Calculated properties

* CdMgS2 (space group No. 156), -3% [1-100] uniaxial strain, lateral dimensions fixed: GGA-PBEsol frequency of the lowest Γ-point optical mode (negative values denote imaginary frequencies) 53.93 1/cm
* AsNaSr (space group No. 216): GGA-PBEsol average volume per atom 30 Å³ per atom; vs experiment: AsNaSr (P-62m): volume = 27.04 Å³/atom (diffraction)
* PtRh (space group No. 141): HSE average DOS within approximately ±0.2 eV of the Fermi level 1.108 states/eV per atom, Fermi-surface average of vF 4.616 10⁵ m/s
* CsRb2ScP2O8 (space group P-3m1): GGA-PBEsol average electron effective mass 1.21 m_0
* CoSi (space group No. 12): LAK (remark: doubtful: it includes the strain energy of another functional's geometry) energy difference ΔE with respect to the P213 phase 94.46 meV per atom
* AlB4P4Sb (space group I-4): GGA-PBEsol static k value 11
* Au8BaLa2Sr (space group No. 71): HSE average DOS within approximately ±0.4 eV of the Fermi level 0.480 states/eV per atom
* Sc3GaN4 (space group Pmmm): GGA-PBEsol Debye temperature ΘD from the average sound velocity 794.1 K
* AgAlF6K (space group No. 5): DFT-LDA calculated electronic band gap 0.0 eV
* CdO6Sr2Zn3 (space group No. 5): AM05 average electron effective mass 0.25 m_0
* CoInMn2 (space group No. 216), under biaxial strain of -1.5% in the (111) plane: HISS (remark: not the ground state; doubtful) frequency of the lowest Γ-point optical mode (negative values denote imaginary frequencies) 128.3 1/cm
* HfS4Sn (space group No. 164), under biaxial strain of +1% in the (0001) plane: CAM-B3LYP calculated Eg (direct) 5.463 eV
* Ga2InN3 (space group No. 44), biaxially strained by +2% in the (100) plane, cell otherwise fixed: GAM strain energy per atom 10.43 meV per atom, average in-plane stress (σxx + σyy)/2 (tensile > 0) 6.201 GPa
* NiTaZn (space group No. 194): GGA-PBEsol (remark: without LO-TO splitting) highest-frequency Γ mode without LO–TO splitting 238 1/cm
* ZrTiSn2C4 (space group P3m1): r2SCAN+rVV10 average electron effective mass 0.51 m_0
* Cu4GeS6Sn (space group No. 8), under biaxial strain of +2% in the (100) plane: PET-OMat-S (machine-learned potential) (remark: without LO-TO splitting) highest-frequency Γ mode without LO–TO splitting 336 1/cm